Computed values

- V₃CaO₈ in C2/m: r2SCAN+U+rVV10 atomic volume 13.0 Å³/atom
- fresnoite-type V₃K₂O₈: r2SCAN+DMFT at 600 K, paramagnetic largest instantaneous local magnetic moment along one axis from DMFT 1.60 μB, largest dynamically screened local magnetic moment along a single axis in the paramagnetic phase (DMFT) 0.95 μB
- Ca3V2O8 in C2/m: derived from the RPA on formation and cohesion (on r2SCAN's orbitals) RPA formation energy per O atom -4.82 eV
- strontium hafnate in Pnma: DFT (r2SCAN) shear elastic modulus 97 GPa, elastic modulus 243 GPa; vs measured: shear modulus = 87.9 GPa (orthorhombic perovskite, ceramic, 298 K, 91% dense, ultrasonic pulse-echo), Young's modulus = 219.8 GPa (polycrystal)